SnSi4C5 (R3m) by r2SCAN → calculated electronic band gap 1.34 eV
Al3V3N8 (No. 166), (0001) plane strained biaxially by -4.5%, remaining dimensions unchanged by LDA → calculated electronic band gap 0.19 eV
rhombohedral BaTiO3 (No. 160) by WC → calculated electronic band gap 2.24 eV [expt.: BaTiO3 (perovskite, P4mm): band gap 3.3 eV (approximate)]
CdGeO2 (P4/nmm) by HSE03 → calculated electronic band gap 1.92 eV
ordered Hf0.5Zr0.25Ti0.25O2 (No. 6) by GW (G0W0 from PBE) → calculated electronic band gap 4.87 eV
Ba2BiTaO6 (No. 25), +4.5% biaxial strain parallel to (001) by HSE06@PBE → calculated electronic band gap 2.94 eV [expt.: Ba2BiTaO6 (R-3): band gap 3.2 eV (film, 40 nm, optical absorption)]
LaTi2BiO6 (No. 155), +0.8% biaxial strain parallel to (0001) by SCAN → calculated electronic band gap 0.00 eV
Li2TaNbO6 (R3), +1% biaxial strain in the (0001) plane by PBEsol → calculated electronic band gap 3.43 eV
Ca2SrP2O8 (No. 166), +2.4% uniaxial strain parallel to [0001] by HSE06@PBE → calculated electronic band gap 7.40 eV
WMo3S8 (P-6m2), +1.5% uniaxial strain along [11-20] by WC → calculated electronic band gap 0.70 eV
ordered K0.5Li0.5BiO3 (No. 155), 3 GPa by PBE0@PBE → calculated electronic band gap 1.62 eV
TiHfCN (No. 160) by MS2 → calculated electronic band gap 0.00 eV
ordered Hf3Ta0.5Nb0.5C4 (No. 12), -1.5% biaxial strain parallel to (001) by r2SCAN → calculated electronic band gap 0.00 eV
Ga3PAs2 (No. 156), at the lattice parameters of Al3PAs2 by HSE06 → calculated electronic band gap 1.47 eV
La4BiSb3 (No. 221), -1.5% uniaxial strain parallel to [001] by PBE+D3(BJ) → calculated electronic band gap 0.00 eV
NaLiClBr (R3m), at 1 GPa by LAK → calculated electronic band gap 5.83 eV
beta-LiAl (No. 227), +2% uniaxial strain parallel to [001] by PBE+D3(BJ) → calculated electronic band gap 0.00 eV [expt.: unstrained LiAl (NaTl type, Fd-3m): band gap 0 eV (metallic, no gap)]
ZrNiAl (P-62m), on the lattice of YNiAl by PBE → calculated electronic band gap 0.00 eV
NaGaS2 (No. 140) by GW (G0W0 from PBE) → calculated electronic band gap 4.00 eV
AlB3N4 (No. 187), 6 GPa by GW (G0W0 from PBEsol) → calculated electronic band gap 3.53 eV
TaO2F (No. 131), 4.5 GPa by HSE06@PBE → calculated electronic band gap 3.94 eV [expt.: TaO2F (Pm-3m) at ambient pressure: optical gap 4.1 eV (powder, diffuse reflectance)]
Ba2BiSbO6 (Fm-3m), -1.2% biaxial strain in the (001) plane by HSE06@PBE → calculated electronic band gap 2.70 eV
CaCu5-type SrCu5, +3% biaxial strain parallel to (0001) by r2SCAN → calculated electronic band gap 0.00 eV
Zn2GaAl3O8 (R-3m) by r2SCAN → calculated electronic band gap 4.32 eV